First-principles data

With rVV10, we obtain for rhombohedral La₂Se₂S in R3̄m a volume per atom of 32.1 Å3/atom.

With PET-MAD-S 1.6 (machine-learned potential), we obtain for cubic SrAlF₆ in Fm3̄m a volume per atom of 18.5 Å3/atom.

With N12, we obtain for orthorhombic AlB₂P₂As in Imm2 a volume per atom of 14.5 Å3/atom.

Calculations on monoclinic Li₃PSSe₃ in Cm with PET-OMat-S (machine-learned potential) yield a volume per atom of 22.5 Å3/atom.

Calculations on tetragonal Ta₂Si in I4/mcm ((110) in-plane biaxial strain of -2.4%) with OFR2 yield a volume per atom of 15.4 Å3/atom.

Calculations on trigonal MoPt₂Au₂ in P3̄m1 (-1% [11̄00] uniaxial strain) with DFT (r2SCAN) yield a volume per atom of 16.2 Å3/atom.

Calculations on WRu3Si2 in P4/mmm with hybrid DFT (HSE06) yield a volume per atom of 12.9 Å3/atom.

Calculations on monoclinic BiSb₃Se₄Te₂ in Pm with rev-vdW-DF2 yield a volume per atom of 30.2 Å3/atom.

With optB88-vdW, we obtain for monoclinic Ca₂Sn₃O₈ in C2/m (+2% [010] uniaxial strain) a volume per atom of 14.5 Å3/atom.

Calculations on triclinic SrCaSb₄ in P1̄ with r2SCAN-L yield a volume per atom of 31.0 Å3/atom.

In the lab, unstrained SiO2 (P3221) shows a volume of 12.56 Å³/atom (diffraction). With DFT (r2SCAN), we obtain for beta-cristobalite SiO2 in I-42d (+2% uniaxial strain along [110]) a volume per atom of 15.3 Å3/atom.

Calculations on Ti₃GaC₂ MAX phase with LAK yield a volume per atom of 12.8 Å3/atom.